## Au4Si5O12 [#82]
DFT-HSE06 results
volume: 26.9 Å³ per atom

## mercury gallium oxide HgGaO2 [#12]
r2SCANh results
volume: 13.5 Å³ per atom

## D03 Fe3Ge
DFT-r2SCAN results
volume: 11.9 Å³ per atom
lab value: Fe3Ge (P63/mmc): volume 12.21 Å³/atom (diffraction)

## W-Mo compound W5Mo7 [#10]
DFT-r2SCAN results
volume: 15.7 Å³ per atom

## Ta-Ga-Sn compound TaGaSn [#129]
DFT-r2SCAN results
volume: 19.3 Å³ per atom

## W2TeSe2S [#156]
r2SCAN+rVV10 results
volume: 21.1 Å³ per atom

## Cu3TaSe2S2 [#35]
DFT-HSE06 results
volume: 22.7 Å³ per atom

## GdSeI [#59]
r2SCAN+rVV10 results
volume: 35.9 Å³ per atom

## Li4Mg2GeSi3Te4S8 [#1]
DFT-r2SCAN results
volume: 24.2 Å³ per atom

## PdTeSe [#156]
r2SCAN+rVV10 results
volume: 22.0 Å³ per atom

## KLa3NiPtTe3 [#164]
r2SCAN+rVV10 results
volume: 30.9 Å³ per atom

## manganese iron rhodium antimonide Mn2FeRh4Sb [#139]
DFT-r2SCAN results
volume: 14.7 Å³ per atom

## hafnium tin oxide Hf2SnO6 [#136]
DFT-HSE06 results
volume: 12.4 Å³ per atom

## TlScAl4CSe6 [#216]
r2SCAN+rVV10 results
volume: 22.7 Å³ per atom

## silver tin chloride Ag2SnCl4 [#42]
r2SCAN+rVV10 results
volume: 23.8 Å³ per atom

## Mg3Rh2Cu2CdSb4 [Pm]
r2SCAN+rVV10 results
volume: 19.6 Å³ per atom

## aluminum arsenide AlAs [#61]
DFT-r2SCAN results
volume: 23.4 Å³ per atom
lab value: AlAs (F-43m): volume 22.67 Å³/atom (diffraction)

## AlSBr [#59]
rev-vdW-DF2 results
volume: 25.7 Å³ per atom

## Sn6Sb4OTe [#8]
DFT-r2SCAN results
volume: 28.8 Å³ per atom

## zinc nitride Zn23N16 [#1]
DFT-r2SCAN results
volume: 11.6 Å³ per atom

## Sr12Ca4BiAs3Te10 [#160]
r2SCAN+rVV10 results
volume: 35.4 Å³ per atom

## potassium niobium selenide KNbSe2 [#8]
r2SCAN+rVV10 results
volume: 23.6 Å³ per atom
lab value: KNbSe2 (P63/mmc): volume 22.34 Å³/atom (diffraction)

## Li4Cr5F30 [P-1]
r2SCAN+U+rVV10 results
volume: 11.2 Å³ per atom

## Ti4C3As [#194]
DFT-PBEsol results
volume: 11.4 Å³ per atom

## MnI2 [P-3m1]
r2SCAN+rVV10 results
volume: 33.6 Å³ per atom

## zirconium manganese iron silicide Zr2MnFeSi2 [#26]
DFT-r2SCAN results
volume: 15.7 Å³ per atom

## Rh4In3Bi [Im-3m]
r2SCAN+rVV10 results
volume: 17.1 Å³ per atom

## Rh8CdZn7Sb8 [Fm-3m]
r2SCAN+rVV10 results
volume: 18.7 Å³ per atom

## La4Y2Cu3P3O6 [#63]
DFT-r2SCAN results
volume: 17.1 Å³ per atom

## Zn16PbGe8Si7As32 [#81]
r2SCANh results
volume: 22.2 Å³ per atom

## Pd8BrF15 [#146]
r2SCAN0 results
volume: 13.1 Å³ per atom

## alpha-ZrW2O8
DFT-r2SCAN results
volume: 17.8 Å³ per atom
lab value: volume 17.44 Å³/atom (diffraction)